First-principles data

Crystal & Symmetry & System & Theory & Remark & Result & experiment \\
\hline
Mo1 W3 & R-3m & biaxially strained by +2% in the (0001) plane & optB88-vdW & - & density of states within about 0.2 eV of the Fermi energy 0.525 states/eV per atom; average band velocity magnitude at E_F 7.533 10⁵ m/s & - \\
Ru2 Ta1 Ti1 & P4/mmm & under 4 GPa & DFT-PBEsol & - & density of states within about 0.2 eV of the Fermi energy 0.749 states/eV per atom; average band velocity magnitude at E_F 3.226 10⁵ m/s & - \\
Co1 Fe2 Mn1 & C2/m & -1.2% uniaxial deformation along [100] & DFT-PBE & - & density of states within about 0.2 eV of the Fermi energy 1.016 states/eV per atom; degree of spin polarisation around E_F 33.52 %; maximum local spin moment 2.418 Bohr magnetons; strain energy per atom 1.344 meV atom⁻¹; longitudinal stress in uniaxial tension (+) or compression (−) -3.293 GPa & - \\
Mo2Ti2Si3Ge & Pm & - & DFT-r2SCAN & - & density of states within about 0.2 eV of the Fermi energy 0.448 states/eV per atom & - \\
Ag2 Al1 Co2 P1 & P3m1 & - & DFT (LDA) & - & density of states within about 0.2 eV of the Fermi energy 0.692 states/eV per atom & - \\
Mg4 N4 Re1 & P-43m & biaxially strained by -3% in the (001) plane & DFT-PBEsol & - & density of states within about 0.2 eV of the Fermi energy 0.569 states/eV per atom; degree of spin polarisation around E_F 34.65 %; maximum local spin moment 1.006 Bohr magnetons; strain energy per atom 19.67 meV atom⁻¹; mean in-plane normal stress in the tension-positive convention -8.531 GPa & - \\
L11 CoPt & R-3m & -4.5% uniaxial deformation along [0001] & DFT-PBE & - & density of states within about 0.2 eV of the Fermi energy 1.086 states/eV per atom; average band velocity magnitude at E_F 3.734 10⁵ m/s; degree of spin polarisation around E_F -65.96 %; maximum local spin moment 1.845 Bohr magnetons & unstrained CoPt (P4/mmm): ordered moment = 1.7 μB (powder, for Co, neutron diffraction) \\
Cd1 P2 Ru1 & R3m & - & DFT-PBEsol & doubtful: the average over energy may be far from the value at the Fermi level itself, and can even change the other way & density of states within about 0.2 eV of the Fermi energy 0.800 states/eV per atom & - \\
Ag1 Sc2 Sn1 & F-43m & - & DFT-r2SCAN & - & density of states within about 0.2 eV of the Fermi energy 1.565 states/eV per atom; average band velocity magnitude at E_F 1.592 10⁵ m/s & - \\
Li2NiTiS4 & P2/m & +2% uniaxial strain along [001] & DFT-PBEsol & - & density of states within about 0.2 eV of the Fermi energy 0.454 states/eV per atom; degree of spin polarisation around E_F -31.56 %; maximum local spin moment 0.208 Bohr magnetons; strain energy per atom 1.103 meV atom⁻¹; longitudinal stress in uniaxial tension (+) or compression (−) 1.235 GPa & - \\
Te2 Zr1 & P63/mmc & - & rVV10 & doubtful & density of states within about 0.2 eV of the Fermi energy 0.321 states/eV per atom & - \\
MgAlCH & P4/mmm & uniaxial [110] strain of +1.5%, laterally clamped & DFT-PBE & - & density of states within about 0.2 eV of the Fermi energy 0.105 states/eV per atom & - \\
Ag3Sb & Pmmn & - & DFT (LDA) & - & density of states within about 0.2 eV of the Fermi energy 0.232 states/eV per atom & - \\
Ge1 Pd1 Pt1 Si1 & Pmc21 & using the PtNiGeSi cell parameters & DFT-PBEsol & - & density of states within about 0.2 eV of the Fermi energy 0.248 states/eV per atom & - \\
Hf & Ibam & - & DFT-PBEsol & - & density of states within about 0.2 eV of the Fermi energy 0.922 states/eV per atom; total energy relative to the hexagonal close-packed (A3) phase 41.23 meV atom⁻¹ & - \\
S5 V2 & Cmmm & under 1.5 GPa & WC & - & density of states within about 0.2 eV of the Fermi energy 0.527 states/eV per atom; degree of spin polarisation around E_F 17.83 %; maximum local spin moment 0.536 Bohr magnetons & - \\